Simulation summary

Formula, Space group, Case, Method, Remark, Result, experiment
Rb2TeBr2Cl2I2, C2/m, -, PET-MAD-S 1.6 (machine-learned potential), -, formation energy -1.29 eV/atom, -
YWN3 (010) surface, "C2/m, #12", slab thickness = 7.1 Å, HSE06, -, surface energy 1.36 J/m2, -
rock-salt TaC, Fm-3m, "Al substituting for Ta, 12.5% Al", HSE06, -, density of states within about 0.4 eV of the Fermi level 0.254 states/eV per atom, -
MgLaSn (100) surface, "P4/nmm, #129", slab thickness = 9.2 Å, r2SCAN, -, surface energy 0.96 J/m2, -
Sr3NBi, "Pm-3m, #221", -, HSE06, -, calculated widest gap near the Fermi level 0.938 eV; calculated gap between filled and empty levels 0.938 eV, "optical gap 0.89 eV (at an unstated temperature, by diffuse reflectance, on a powder)"
Ta2Pd9Ga, "P4/mmm, #123", -, r2SCAN, -, lattice constant a 3.922 Å; lattice constant c 11.79 Å, -
ordered K0.2Na0.8I (100) surface, "Immm, #71", slab thickness = 4.6 Å, r²SCAN+D3(BJ)-ATM, -, electron affinity 1.74 eV, -
BiSe2, "C2/m, #12", "2D sheet, 2-layer slab", r²SCAN+D3(BJ), doubtful, ionization energy 5.04 eV, -
MgCdZnSe3, "Cm, #8", -, SOGGA11-X, -, calculated widest gap near the Fermi level 4.315 eV; calculated gap between filled and empty levels 4.315 eV, -
stannite Cu2ZnGeS4, "I-42m, #121", "Pt dopant on a Ge site (PtGe), 1/4 substitution", SG4, -, calculated gap between filled and empty levels 0.000 eV, -
Cs3Cl2Br, P-3m1, "S substituting for Br, 1 in 4", r2SCAN, -, lattice constant a 5.003 Å; lattice constant c 12.37 Å; mean distance from the doped site to its 6 nearest neighbours 3.604 Å; change in volume per atom -0.394 %, -
CdO, "R3m, #160", "In dopant on a Cd site (InCd) (site 2 of 3), 1/21 substitution", r2SCAN, -, lattice constant a 3.617 Å; lattice constant c 25.90 Å; mean distance from the doped site to its 4 nearest neighbours 2.082 Å; change in volume per atom 0.033 %, -
SrSiO3, "Pm-3m, #221", "Ti dopant on a Sr site (TiSr), 1/8 substitution", HSE06, doubtful, substitution energy 2.75 eV, -
HfZr6N7, "I4/mmm, #139", "O dopant on a N site (ON) (site 2 of 4), 7.14% O substitution", r2SCAN, -, lattice constant a 3.233 Å; lattice constant c 32.11 Å; mean distance from the doped site to its 6 nearest neighbours 2.308 Å; change in volume per atom -0.035 %, -
Fe7InN2, Fm-3m, "C substituting for N, 1 in 8", r2SCAN, -, lattice constant a 7.701 Å; mean distance from the doped site to its 6 nearest neighbours 1.927 Å; change in volume per atom 0.383 %, -
BaNaSeF, P4/nmm, -, r2SCAN, -, volume 24.2 Å³/atom, -
Bi4TeSeS, "P2_1/m, #11", -, r²SCAN+D3(BJ), -, energy of mixing from Bi4Se2S and Bi4Te2S in the R-3m structure 3.301 meV/atom, -
monoclinic In2Ge2O7, -, "Be dopant on an In site (BeIn), 1/6 substitution", PBEsol, -, calculated widest gap near the Fermi level 2.155 eV; calculated gap between filled and empty levels 0.000 eV, undoped In2Ge2O7 (C2/m): band gap 4.43 eV
Y4Al3Zn3, "Amm2, #38", -, HSE06, doubtful: it includes the strain energy of another functional's geometry, energy of mixing from Y2Al3 and Y2Zn3 in the Cmcm structure -18.87 meV/atom, -
Sc2TiNbGe2 (001) surface, "P-4m2, #115", slab thickness = 7.3 Å, r²SCAN+SOC, -, surface energy 1.03 J/m2, -
V2RhC, "R3m, #160", -, PBEsol, -, lowest optical phonon at the zone centre (negative if imaginary) 101.2 cm⁻¹, -
Ca6Sn2NS, Fm-3m, "In substituting for Sn, 1 in 8", LDA, -, density of states within about 0.4 eV of the Fermi level 0.489 states/eV per atom, -
PbCdSn2Se3S, "Cm, #8", -, LDA, -, hole mass (harmonic mean over directions) 0.163 m_e, -
LiTiSi2O6, C2/c, "(001) surface, 7.4 Å film", r2SCAN, -, largest spin moment on one atom 0.501 μB, -
CsVCl6 (010) surface, "C2/m, #12", slab thickness = 17.2 Å, r²SCAN+SOC, doubtful: it includes the strain energy of another functional's geometry, surface energy 0.05 J/m2, -
Mg8Ag6Sn, R-3, "(0001) surface, 11.2 Å film", PBEsol, -, work function 3.37 eV, -
TaCo (110) surface, "Cmcm, #63", slab thickness = 4.2 Å, r²SCAN+SOC, doubtful: it includes the strain energy of another functional's geometry, surface energy 2.66 J/m2, -
MnAu3Cu4, "Pmma, #51", "Zn dopant on a Mn site (ZnMn), 1/4 substitution", PET-OMat-S (machine-learned potential), -, substitution energy -0.43 eV, -
Ag4ZnIn2 (100) surface, "C2/m, #12", slab thickness = 11.6 Å, r²SCAN+D3(BJ)-ATM, -, surface energy 0.95 J/m2, -
RaO, Fm-3m, "(110) surface, 16.0 Å film", r2SCAN, -, calculated smallest direct gap 1.876 eV, -
Co2PdNi5, "Pbam, #55", "neutral Pd-on-Co antisite defect (PdCo), 32-atom supercell", PBEsol, -, density of states within about 0.4 eV of the Fermi level 1.320 states/eV per atom; spin polarisation near the Fermi level -70.93 %; net spin moment of the cell 27.09 μB; largest spin moment on one atom 1.803 μB, -
TaIrCu4, "F-43m, #216", -, MS-PBEl, -, formation energy -0.15 eV/atom, -